- Fe4LaSb12 (No. 204), +0.75% biaxial strain in the (111) plane: DFT-PBE calculated bandgap 0.00 eV [experimental value: unstrained Fe4LaSb12 (Im-3): band gap = 0 eV (a metal, no gap)]
- AlSb: DFT-PBE atomic volume 30.3 Å³ per atom [experimental value: volume = 28.86 Å³/atom (diffraction)]
- HgTe4Zn3 (No. 38), -3% uniaxial strain along [010]: Stillinger-Weber (force field) atomic volume 29.3 Å³ per atom
- MoNbS8W2 (No. 156): DFT-PBE (remark: doubtful: it includes the strain energy of another functional's geometry) ΔHf -0.90 eV/atom
- O5Ta2 (No. 55): SevenNet-0 (machine-learned potential) E − E(Pmmn) 66.46 meV/atom
- CHf2N2Zr (No. 44): LAK calculated bandgap 0.00 eV
- rutile MnF2 (P42/mnm), +3.6% biaxial strain in the (001) plane: PBE+U (remark: not the ground state) maximum atom-resolved spin moment 4.511 Bohr magnetons [experimental value: unstrained MnF2 (rutile, P42/mnm): ordered moment = 5 μB (for Mn)]
- MoSe8W3 (No. 44), -2.25% biaxial strain in the (010) plane: GFN1-xTB (tight binding) (remark: doubtful) electron band mass 0.54 m_e